Task: estimate the GGA-PBEsol result for Ba2BiNbO6 [R-3, No. 148] (+2% biaxial strain in the (0001) plane, other dimensions held).
Answer: min. optical phonon freq. at Γ (imag. as negative) -64.64 cm-1, ⟨ε_∞⟩ 6.084, zero-frequency electronic refractive index (directional average) 2.467 and double refraction (n_e − n_o) -0.033

Task: estimate the r²SCAN result for Zr4V3CrGe4 [C2/m] (remark: without LO-TO splitting).
Answer: highest optical phonon frequency at Γ 310 cm-1

Task: estimate the r²SCAN result for wurtzite gallium arsenide (-1% biaxial strain in the (11-20) plane).
Answer: mean atomic volume 22.4 Å³ per atom
Experimentally, unstrained GaAs (F-43m) has a volume of 22.59 Å³/atom (diffraction).

Q: What does GGA-PBEsol give for ordered Na0.5Li0.5NbO2 [P-3m1, No. 164] (1 + 1 superlattice)?
A: The hole effective mass m_h* harmonically averaged over directions is 0.640 m0, the Hill-averaged shear modulus G_H is 107.7 GPa, the Hill Young's modulus E_H is 264.5 GPa, the maximum zone-centre phonon frequency ω_max of the modelled cell is 694.8 cm-1, the VRH Poisson's ratio is 0.228 and the longitudinal sound velocity v_l (polycrystalline) is 7.295 km s⁻¹.

Q: What does r²SCAN give for ZrS2 [Pbca] (remark: without LO-TO splitting)?
A: The highest optical phonon frequency at Γ is 401 cm-1.
Experimentally, ZrS2 (P-3m1) has a highest zone-centre phonon of 335 cm⁻¹ (Raman at room temperature).

Task: estimate the r²SCAN result for TiMoSi3C5 [P3m1, No. 156].
Answer: ΔE_f -0.05 eV atom⁻¹

Task: estimate the HSE result for Ga3N2As [P6_3mc, No. 186].
Answer: calculated energy band gap 0.00 eV

Task: estimate the PET-OMat-S (machine-learned potential) result for Sc3As2 [R-3m, No. 166].
Answer: mean atomic volume 22.9 Å³ per atom
Experiment gives Sc3As2 (Pnma) a volume of 20.49 Å³/atom (diffraction).

Task: estimate the GGA-PBEsol result for ordered CdSn0.5Si0.5Bi2 [I-42m, No. 121].
Answer: single-crystal elastic constant C33 49.02 GPa, single-crystal elastic constant C44 12.19 GPa, VRH Poisson's ratio 0.389, longitudinal sound velocity v_l (polycrystalline) 2.701 km s⁻¹, v_t (polycrystal) 1.152 km s⁻¹ and elastic-constant Debye temperature T_D 118.2 K

Q: What does GGA-PBEsol give for B2 MgLa?
A: The density of states N(E) averaged over approximately E_F ± 0.2 eV is 1.007 states/eV per atom, the mean Fermi speed is 3.743 10⁵ m/s, the Hill-averaged shear modulus G_H is 21.88 GPa, the Hill Young's modulus E_H is 54.86 GPa, the single-crystal elastic constant C11 is 49.04 GPa and the single-crystal elastic constant C12 is 31.18 GPa.

Task: estimate the HSE result for LaCu2Al3 [P6/mmm].
Answer: calculated energy band gap 0.00 eV

Task: estimate the PBEsol+DMFT result for VIr3 [Pm-3m].
Answer: largest long-lived d-shell local moment in the paramagnetic state 0.133 μ_B, max. instantaneous d moment 1.816 μ_B and ratio of the quasiparticle effective mass to the band mass 1.091

Q: What does HSE give for WRu3Al2 [P4/mmm] (-2% biaxial strain in the (100) plane)?
A: The min. optical phonon freq. at Γ (imag. as negative) is 114.1 cm-1.

Task: estimate the PET-OMAD-S (machine-learned potential) result for ordered In0.8Ga0.2As0.8Sb0.2 [I-4m2, No. 119] (+0.75% biaxial strain in the (001) plane).
Answer: mean atomic volume 28.5 Å³ per atom

Q: What does HSEsol+SOC give for Zr3CoAu5Al3 [Imm2, No. 44]?
A: The calculated energy band gap is 0.00 eV.

Q: What does optPBE-vdW give for SrBr2 [P42/mnm] (on the lattice of CaBr2)?
A: The calculated min. direct gap is 4.809 eV.

Q: What does GGA-PBEsol give for B2 MnRh (remark: without LO-TO splitting)?
A: The highest optical phonon frequency at Γ is 233 cm-1.

Task: estimate the TM result for AgInSn2 [P4/mmm, No. 123] (+6.75% shear strain between [100] and [001]) (remark: doubtful).
Answer: strain-induced change in total energy 3.948 meV atom⁻¹

Q: What does rVV10 give for ScFBrI [R3m, No. 160] (remark: without LO-TO splitting)?
A: The highest optical phonon frequency at Γ is 308 cm-1.

Q: What does PBEsol+DMFT give for PtPd2Tl [C2/m]?
A: The calculated energy band gap is 0.00 eV.

Q: What does vdW-DF2 give for YGaH6 [R-3m]?
A: The density of states N(E) averaged over approximately E_F ± 0.2 eV is 0.060 states/eV per atom.

Q: What does r²SCAN give for CdSiN2 [R-3m, No. 166]?
A: The mean atomic volume is 15.5 Å³ per atom.

Q: What does TASK give for BaP3 [C2/m, No. 12]?
A: The calculated min. direct gap is 1.346 eV.

Q: What does r²SCAN give for zinc-blende SiGe [F-43m] (+2.4% biaxial strain in the (111) plane)?
A: The calculated energy band gap is 0.55 eV.
Measurements on Si0.5Ge0.5 (alloy, amorphous) find an optical gap of 1.43 eV (film, hydrogenated a-Si,Ge:H, about 50 at.% Ge, magnetron sputtered, Tauc plot).